We ran PBE+D4+U on ordered CuGaS1.5Se0.5 (C2) and found that its calculated smallest direct gap is 1.379 eV. In experiments on CuGaS1.5Se0.5 (alloy, I-42d), the optical gap is 2.14 eV (absorption).
We ran PBE0@PBE on zinc-blende boron nitride (at 3 GPa) and found that its calculated smallest direct gap is 11.37 eV. As measured, BN (hexagonal (layered), P63/mmc) has a smallest direct gap of 6.42 eV (film, 300 K, photocurrent excitation spectroscopy).
We ran PBE on wurtzite magnesium telluride (+2.4% [0001] uniaxial strain) and found that its calculated smallest direct gap is 2.246 eV. Experiment gives unstrained MgTe (β, wurtzite, P63mc) a band gap of 3.49 eV (direct).
When cubic perovskite lead titanate is calculated with PBE0, the calculated smallest direct gap is 3.445 eV.
We ran HSE06 on bismuth oxysulfide (Bi2O2S) (I4/mmm) (using the Bi2O2Se cell parameters) and found that its calculated smallest direct gap is 2.311 eV.
We ran PBE0@PBE on orthorhombic tridymite (silica) (C2221) (sheared by +1.12% between the [001] and [010] axes) and found that its calculated smallest direct gap is 8.061 eV. When unstrained SiO2 (P42/mnm) is measured, the optical gap is 8.75 eV (single crystal, 290 K, optical absorption threshold).
We ran r2SCAN on Ruddlesden-Popper barium orthoplumbate and found that its calculated smallest direct gap is 1.987 eV.
We ran SCAN on Cs2HBr (P4/mmm) and found that its calculated smallest direct gap is 3.895 eV.
When ordered Sr0.5Ba0.5H2 (P4/mmm) is calculated with PBE, the calculated smallest direct gap is 1.127 eV.
When a 2D sheet of ordered MoSe1.75S0.25 (both in-plane lattice constants changed by -1%) is calculated with PW91, the calculated smallest direct gap is 1.565 eV.
We ran GLLB-SC on ordered Cd0.5Zn0.5S (P63mc) and found that its calculated smallest direct gap is 2.683 eV.
When InBr (Cmcm) is calculated with TASK, the calculated smallest direct gap is 2.542 eV. In experiments on it, the smallest direct gap is 2.33 eV (2 K, polarised reflection).